DFT results

1. w-BN in P63mc: DFT (r2SCAN) relative permittivity ε_r (electronic contribution, averaged over directions) 4.460, static refractive index n(0) averaged over directions 2.112, optical anisotropy Δn (n_e − n_o) 0.035; vs experiment: BN (cubic, F-43m): electronic permittivity 4.5 (300 K); BN (hexagonal layered (hBN), P63/mmc): size of the birefringence 0.9 (single crystal, at 250 nm, optically negative, imaging spectroscopic ellipsometry); BN (phase not stated): refractive index 2.1
2. Zr2S2SeTe, isolated sheet: DFT (PBE) ionisation energy 4.98 eV
3. wolframite nickel tungsten oxide(0 0 1) surface, 5.0 Å thick: revPBE largest local spin magnetic moment μ_spin 1.591 μB
4. ZnSiP2 in R3m, Se substituting for P (next to 1 Si and 3 Zn), 1 in 14: SevenNet-0 (machine-learned potential) substitution energy E_sub -0.80 eV
5. tetragonal BaCaPd4As4 in No. 139: MACE-MPA-0 (machine-learned potential) formation enthalpy -0.73 eV per atom
6. tetragonal GeSc2Te4 in No. 119: DFT-LDA formation enthalpy -0.83 eV per atom
7. monoclinic BiSb3Se2Te4 in No. 6, isolated sheet, 1 ML: HSE06@PBE calculated VBM–CBM gap 1.07 eV
8. monoclinic KAg3Se2 in No. 12: DFT (r2SCAN) mean separation ⟨d⟩ between potassium and its 18 closest neighbors 3.846 Å
9. MgV2O6 in C2/m: DFT (PBE) (remark: doubtful: it includes the strain energy of another functional's geometry) formation enthalpy -2.45 eV per atom; vs experiment: formation enthalpy -2208.3 kJ/mol (298 K)
10. hexagonal ZrTiNb in No. 187: optB88-vdW (remark: doubtful: it includes the strain energy of another functional's geometry) E_mix (ref. ZrTi2 and ZrNb2, both P-6m2) 27.36 meV atom⁻¹
11. L10-ordered MnGa, substitutional Mo impurity at the Mn site, +1.5% equibiaxial strain parallel to (001), Mo doping level 12.5%: PW91 density of states within about 0.4 eV of the Fermi energy 0.573 states/eV per atom, spin polarization near E_F -18.60 %, total spin moment m_s of the cell 18.03 μB, largest local spin magnetic moment μ_spin 2.619 μB
12. rhombohedral CuAl7(11-20) surface in No. 166, 5.7 Å thick: DFT-LDA (remark: doubtful: it includes the strain energy of another functional's geometry) γ_surf 1.24 J/m²
13. monoclinic TaNbO5(0 1 0) surface in No. 11, 5.7 Å thick: DFT (PBEsol) ionisation energy 6.17 eV
14. rhombohedral KBe2BO3F2 in No. 155, neutral O self-interstitial, supercell size: 36 atoms: hybrid DFT (HSE06) calculated largest spacing between adjacent energy levels near the Fermi level 6.571 eV, calculated energy separation between the highest filled and lowest empty states 6.571 eV; vs experiment: undoped KBe2BO3F2 (R32): optical gap 8.45 eV (UV absorption edge)
15. monoclinic BiSc3SeTe5 in No. 8, isolated sheet, 1 ML: PET-OMAD-S+D3(BJ) (machine-learned potential) formation enthalpy -0.77 eV per atom
16. tetragonal LaPd2Ge2(1 0 0) surface in No. 139, 4.3 Å thick: DFT (PBE) density of states within about 0.2 eV of the Fermi energy 0.833 states/eV per atom